{"formula": "orthorhombic HfSnO4", "sg": "Cmmm", "case": "(100) face, slab thickness = 6.8 Å", "xc": "LAK", "ionization potential (IP) [eV]": 8.0}
{"formula": "monoclinic ordered Ge0.75Si0.25O2", "sg": "C2", "xc": "GGA-PBE", "formation energy per atom [eV atom⁻¹]": -1.9}
{"formula": "cadmoselite (CdSe)", "expt.": "volume 28.05 Å³/atom (diffraction)", "xc": "DFT-LDA", "average volume per atom [A^3/atom]": 27}
{"formula": "LaYAl2O6", "sg": "R32", "case": "Hg substituting for Al, 1 in 8", "xc": "DFT-LDA", "net magnetic moment of the simulation cell (spin only) [Bohr magnetons]": 1, "largest local spin magnetic moment μ_spin [Bohr magnetons]": 0.163}
{"formula": "4H(b)-TaSe2", "xc": "DFT-LDA", "density of states N(E) averaged over approximately EF ± 0.4 eV [states/eV per atom]": 0.562}
{"formula": "orthorhombic ordered TiGe0.5Si1.5", "sg": "C222", "xc": "MS2", "density of states N(E) averaged over approximately EF ± 0.4 eV [states/eV per atom]": 0.349}
{"formula": "monoclinic ordered Ba0.5Ca0.5Sb2", "sg": "Pm", "case": "substitutional germanium impurity at the antimony site (site 4 of 4), 1/16 substitution", "xc": "GGA-PBE", "a-axis lattice constant [Å]": 4.799, "cell length b [Å]": 4.368, "unit-cell edge length c [Å]": 9.475, "average distance from the dopant site to its 2 nearest neighbors [Å]": 2.825, "per-atom volume change ΔV/V0 [%]": -0.961}
{"formula": "tetragonal Ga3P2As", "sg": "I-4m2", "xc": "MS2", "remark": "doubtful: it includes the strain energy of another functional's geometry", "formation energy per atom [eV atom⁻¹]": -0.4}
{"formula": "Mg2ZnSi3N6", "sg": "Cm", "case": "(010) surface, 13.8 Å film", "xc": "r2SCAN meta-GGA", "surface energy σ [J/m2]": 1.1}
{"formula": "tetragonal PbF4", "sg": "I4/mmm", "case": "two-dimensional crystal, 2 layers thick", "xc": "PBE+D3(BJ)", "remark": "doubtful", "harmonic mean of the directional hole effective masses [m_0]": 5.709}
{"formula": "trigonal GeSiCSn", "sg": "P3m1", "case": "neutral silicon on the germanium site, 36-site supercell", "xc": "GGA-PBEsol", "density of states N(E) averaged over approximately EF ± 0.4 eV [states/eV per atom]": 0.096}
{"formula": "orthorhombic WHfO5", "sg": "Pmc21", "xc": "GGA-PBEsol", "formation energy per atom [eV atom⁻¹]": -2.5}